1. HZO (HfZrO₄) (Pmmn, no. 59), (010) facet, 5.4 Å film: DFT (PBE) E_vac − E_CBM 2.3 eV
2. InBAl₂SbP₃ (Pmm2, no. 25): SevenNet-0 (machine-learned potential) ΔH_mix relative to InBAl₂Sb₄ (Pmm2) and InBAl₂P₄ (Pmm2) -1.597 meV per atom
3. MgZn₃O₄ (Pm3̄m, no. 221): r2SCAN meta-GGA theoretical largest eigenvalue gap in the neighborhood of the Fermi level 1.671 eV, theoretical electronic gap between occupied and empty levels 1.671 eV; vs experimental value: MgZn3O4 (alloy, P63mc): band gap 3.83 eV (film, optical absorption)
4. ZnCd3S4 (P-43m): HSE06@PBE theoretical largest eigenvalue gap in the neighborhood of the Fermi level 2.205 eV, theoretical electronic gap between occupied and empty levels 2.205 eV
5. Sc2InGaN4 (Pmm2): rSCAN (remark: doubtful: it includes the strain energy of another functional's geometry) enthalpy of formation -1.1 eV/atom
6. (112̄0)-oriented Sn₂AsI surface (R3̄m, no. 166), 8.5 Å film: DFT (PBE) average DOS within approximately ±0.2 eV of the Fermi level 0.147 states/eV per atom
7. Ga₂Al₂SbAs₃ (Fmm2, no. 42): PET-MAD-S 1.6 (machine-learned potential) enthalpy of formation -0.4 eV/atom
8. TiGaCl₆ (R3, no. 146), 2D form, 2 layers: rVV10 mean nearest-neighbour (NN) spacing 2.419 Å, vertical height h between the lowest and highest atoms 8.501 Å, average spacing between neighboring layers 5.751 Å